Calculated properties

Crystal, Space group, Theory, Result, experiment
Eu₂CmTaO₆, "P2₁/c, No. 14", r²SCAN, Cm 5f orbital occupancy per atom 7.2; occupied Cm 5f band center relative to the VBM -3.37 eV; tantalum 5d occupation number per atom 2.3; mean energy of the filled tantalum 5d states measured from the valence band edge -6.97 eV; oxygen 2p occupation number per atom 4.9; mean energy of the filled oxygen 2p states measured from the valence band edge -5.57 eV, -
Sn2P2O7, C2/c, r2SCAN+SOC, spin-orbit-induced spin splitting in the valence band 0.00 meV; coefficient α of the SOC-induced valence-band spin splitting 0.00 eV Å; magnitude of the conduction-band spin splitting 0.00 meV; spin-splitting parameter α of the conduction band 0.00 eV Å, -
KZrCl₁₄, "P1, No. 1", r2SCAN+rVV10, average volume per atom 29.5 Å3/atom, -
C₆H₈N₂O₃, "P-1, No. 2", HSE06, theoretical Eg^dir 3.97 eV; bandgap calculated with spin–orbit coupling (SOC) 3.96 eV, -
C₈H₁₆F₄O₂Te, "P-1, No. 2", r2SCAN+rVV10, principal EFG component Vzz at the Te site -37.5 ×10²¹ V/m²; EFG asymmetry parameter η at the Te site 0.25, -
Sn₂OF₂, "C2/m, No. 12", r2SCAN+rVV10, average volume per atom 18.0 Å3/atom, volume 18.87 Å³/atom (diffraction)
Y₂Si, "P-62m, No. 189", r²SCAN, density of states at the Fermi level 0.35 per eV per atom, -
NaAlOS, "Pmc2₁, No. 26", r²SCAN, principal EFG component Vzz at the Na site -0.83 ×10²¹ V/m²; EFG asymmetry parameter η at the Na site 0.63; Na quadrupolar coupling magnitude 2.08 MHz; highest nuclear quadrupole resonance frequency of sodium 1.11 MHz; principal EFG component Vzz at the Al site -2.82 ×10²¹ V/m²; EFG asymmetry parameter η at the Al site 0.34, -
BaAu₃In₄, "P4/mmm, No. 123", r²SCAN, Im ε_inter at ħω = 3 eV 9.4; Im ε_inter at ħω = 5 eV 3.7, -
K3Na3CuBr8, C2/m, r2SCAN+rVV10, conduction-band density-of-states effective mass 4.4 m₀; Nc at 300 K 2.4e+20 cm⁻³; E(next same-spin CB) − E(lowest CB) 3.24 eV; effective mass (holes) 5.2 m₀; mdh* 6.6 m₀; VB effective density of states at 300 K 4.3e+20 cm⁻³, -
CsRbTiO₃, "C2/c, No. 15", r²SCAN, conduction-band effective mass normal to the (001) plane 7.6 m₀; me* along a 20 m₀; electron mass parallel to the b-axis 42 m₀, -
MnIn(BF₄)F₂, "C2, No. 5", r2SCAN+U, In quadrupolar coupling magnitude 250 MHz; highest nuclear quadrupole resonance frequency of indium 41.2 MHz; principal EFG component Vzz at the B site 0.105 ×10²¹ V/m²; EFG asymmetry parameter η at the B site 0.11; B quadrupolar coupling magnitude 0.103 MHz; highest nuclear quadrupole resonance frequency of boron 0.051 MHz, -
LaZnIn5, P4/mmm, r²SCAN, Im ε_inter at ħω = 3 eV 11; Im ε_inter at ħω = 5 eV 5.0, -
ZrAl₈C₇, "R-3m, No. 166", r²SCAN, Im ε_inter at ħω = 0.5 eV 0.42; Im ε_inter at ħω = 0.75 eV 0.23; Im ε_inter at ħω = 1 eV 0.43; Im ε_inter at ħω = 1.25 eV 0.68; Im ε_inter at ħω = 1.5 eV 2.5; Im ε_inter at ħω = 2 eV 4.2, -
C₈H₁₆Br₄S₂Te, "P2₁/c, No. 14", r2SCAN+rVV10, principal EFG component Vzz at the Te site -8.45 ×10²¹ V/m²; EFG asymmetry parameter η at the Te site 0.59; principal EFG component Vzz at the S site -13.8 ×10²¹ V/m²; EFG asymmetry parameter η at the S site 0.93; S quadrupolar coupling magnitude 23.2 MHz; highest nuclear quadrupole resonance frequency of sulfur 13.1 MHz, -
HfMnCo2Ir2Al2, P-4m2, r²SCAN, net spin moment 0.63 μB/atom, -